Computed values

Q: What does HISS give for a sheet of copper trifluoride (space group C2/m, #12) (2-layer stack)?
A: The calculated energy band gap is 4.56 eV.

Q: What does r²SCAN+rVV10 give for a sheet of palladium(II) selenite (space group C2/m, #12) (3-layer stack)?
A: The calculated energy band gap is 0.65 eV.
Experimentally, PdSeO3 (P21/m) has an optical gap of 2.71 eV (nanostructure, 2 layers, UV-vis absorption).

Task: estimate the DFT-HSE06 result for Co$_{5}$Ta$_{3}$ (space group Cmmm, #65).
Answer: calculated energy band gap 0.00 eV

Q: What does DFT-HSE06 give for a (110) film of SnPd$_{5}$ (approximately 9 Å thick, {111} in cubic notation)?
A: The calculated energy band gap is 0.00 eV.

Task: estimate the HSEsol result for Cu$_{4}$Ge (space group I4/m, #87).
Answer: calculated energy band gap 0.00 eV

Q: What does DFT (LDA) give for AlZn$_{5}$Ag$_{4}$(110) (space group P4/mmm, #123) (film 3.9 angstroms in thickness)?
A: The calculated energy band gap is 0.00 eV.

Task: estimate the HISS result for Cd$_{2}$Sn$_{4}$Te$_{3}$S$_{3}$ (space group Amm2, #38).
Answer: calculated energy band gap 0.00 eV

Q: What does HSEsol give for a sheet of Mo$_{2}$SSe$_{2}$Te (space group C2/m, #12) (2-layer stack)?
A: The calculated energy band gap is 1.60 eV.

Q: What does DFT-r2SCAN give for ordered Ba$_{0.5}$Sr$_{0.5}$Te(10$\bar{1}$0) (space group R$\bar{3}$m, #166) (film 8.3 angstroms in thickness)?
A: The calculated energy band gap is 1.03 eV.

Task: estimate the HSE06+D3(BJ) result for a sheet of VHf$_{2}$S$_{4}$Se$_{2}$ (space group C2/m, #12) (2-layer stack) (remark: doubtful).
Answer: calculated energy band gap 0.53 eV

Task: estimate the SG4 result for the (100) surface of NaLi2AgI4 (space group I-42m) (16.5 Å film).
Answer: calculated energy band gap 2.61 eV

Task: estimate the DFT-r2SCAN result for In$_{2}$Ag$_{3}$Au$_{4}$ (space group C2/m, #12).
Answer: calculated energy band gap 0.00 eV